First-principles data

formula	space group	system	method	remark	result	observed
hcp Au	P63/mmc	Pd substituting for Au, 1 in 36	DFT-PBEsol	-	ΔE$_{sub}$ -0.4 eV	-
MgZn$_3$Si$_4$N$_8$	P1	-	DFT-PBEsol	-	ΔH$_f$ -1.0 eV atom⁻¹	-
B2 iron rhodium	Pm$\bar{3}$m	-	DFT-PBEsol	-	unit cell dimension a 2.964 Å; density 10.13 g cm⁻³; average nearest-neighbour interatomic distance 2.567 Å; mean Rh–neighbor distance (8 nearest neighbors) 2.567 Å	a = 2.99 Å (B2)
rocksalt scandium antimonide(001)	Fm$\bar{3}$m	17.7 Å film	PET-OMat-S (machine-learned potential)	-	E$_{surf}$ 0.5 J/m2	-
TaMoN	P4/nmm	-	vdW-DF2	-	ΔH$_f$ -0.8 eV atom⁻¹	-
In$_4$Ga$_2$PAs$_5$	Cm	-	SevenNet-l3i5 (machine-learned potential)	-	bulk modulus B$_0$ 53 GPa	-
ZnCd$_3$As$_8$	C222	-	PET-OMat-S (machine-learned potential)	-	cell volume per atom 26 Å³ per atom	-
Bi$_4$Sb$_2$Te$_9$	C2/m	2D sheet, 1 layer	r2SCAN+D3(BJ)	-	cleavage energy E$_{cl}$ 0.3 J/m2	-
Ga$_2$SeS	P$\bar{3}$m1	2D sheet, 4 layers	PBE+D3(BJ)	-	ionization potential 5.3 eV	-
ScGa2AlO6	R3	-	DFT-HSE06	-	computed E$_{gap}$ 5.5 eV	-
wurtzite zinc sulphide(10$\bar{1}$0)	-	6.6 Å film	DFT-PBEsol	-	ionization potential 6.0 eV	ZnS (phase not stated): ionisation energy 7.5 eV (photothreshold)
TiGeO$_4$(001)	P2$_1$/c	7.4 Å film	TPSS	-	computed E$_{gap}$ 2.1 eV	-
SiGe$_7$	P3m1	-	DFT (LDA)	-	computed occupied-unoccupied gap 0.000 eV	-
TaNbSe$_8$(110)	P422	16.7 Å film	r2SCAN+D3(BJ)-ATM	doubtful: it includes the strain energy of another functional's geometry	E$_{surf}$ 0.2 J/m2	-
Ti$_3$AlN$_4$	P3m1	-	DFT-PBEsol	-	D(E) averaged from about 0.4 eV below to about 0.4 eV above E$_F$ 0.544 states/eV per atom	-
t-hafnia(100)	-	7.1 Å film	PBE0@PBE	-	computed smallest direct gap 6.239 eV	bulk HfO2 (monoclinic, P21/c): smallest direct gap 5.61 eV (powder, 300 K, diffuse reflectance)
Ga2Te5	I4/m	Sn substituting for Ga, 1 in 8	DFT-PBEsol	-	ΔE$_{sub}$ 0.8 eV	-
CuSnO2	P4mm	sheet, 3 layers	DFT-PBEsol	doubtful	D(E) averaged from about 0.2 eV below to about 0.2 eV above E$_F$ 0.417 states/eV per atom	-
LuSH	P4/nmm	neutral native hydrogen interstitial, 24-atom cell	DFT-r2SCAN	-	computed widest DOS gap near the Fermi level E$_F$ 0.808 eV; computed occupied-unoccupied gap 0.000 eV	-
Ge3SSeTe	P3m1	2D sheet, 3 layers	rev-vdW-DF2	-	average nearest-neighbour interatomic distance 2.651 Å; separation of the outermost nuclei along the surface normal 30.18 Å; average interlayer distance d 10.72 Å	-
SnGe$_2$N$_4$	P2$_1$/m	-	DFT-PBEsol	-	cell volume per atom 14 Å³ per atom	-
Sc$_2$In$_2$GaN$_5$	R3m	neutral native nitrogen interstitial, 30-atom cell	DFT-r2SCAN	-	total spin moment per cell 1 μ_B; max. atomic spin moment m$_s$ 0.236 μ_B	-
NaAgBi$_2$Cl$_8$	-	2D sheet	LAK	-	ionization potential 6.5 eV	-
In$_2$AlSb$_3$(100)	I$\bar{4}$m2	6.9 Å film	DFT-PBE	-	average nearest-neighbour interatomic distance 2.789 Å; film thickness t from the outermost nuclear positions 5.252 Å; minimum distance between any two atoms 2.690 Å	-
CaAl2Si2	P-3m1	Ga substituting for Al, 16.7% Ga	RPBE	-	D(E) averaged from about 0.4 eV below to about 0.4 eV above E$_F$ 0.144 states/eV per atom	-
Hf3Ge2	P4/mbm	(100) surface, 7.1 Å film	DFT-r2SCAN	-	D(E) averaged from about 0.2 eV below to about 0.2 eV above E$_F$ 1.003 states/eV per atom	-
LiCrSSe	R3m	neutral sulfur on the selenium site, 28-atom cell, from the pure elements	WC	doubtful: it includes the strain energy of another functional's geometry	E$_f$ -0.3 eV	-
Cd2AsCl	P3m1	(11-20) surface, 4.4 Å film	DFT-PBEsol	-	average nearest-neighbour interatomic distance 2.526 Å; film thickness t from the outermost nuclear positions 3.338 Å; minimum distance between any two atoms 2.500 Å	-
MnFePdNi	Ama2	-	DFT-PBE	-	cell volume per atom 13 Å³ per atom	-
Ce$_2$NAs	-	(11$\bar{2}$0)-oriented slab, about 8 Å thick (on the ordered crystal's own axes), with Y for the outermost Ce	DFT-PBEsol	-	max. atomic spin moment m$_s$ 0.458 μ_B	-
alpha-NaFeO2-type potassium bismuth sulfide(11$\bar{2}$0)	-	8.2 Å film	HSE06@PBE	-	computed E$_{gap}$ 2.7 eV	bulk KBiS2 (R-3m): band gap 1.55 eV (powder, diffuse reflectance)
InGaS$_2$	R3m	-	r2SCAN+D3(BJ)	-	effective mass of electrons 0.19 m_0	-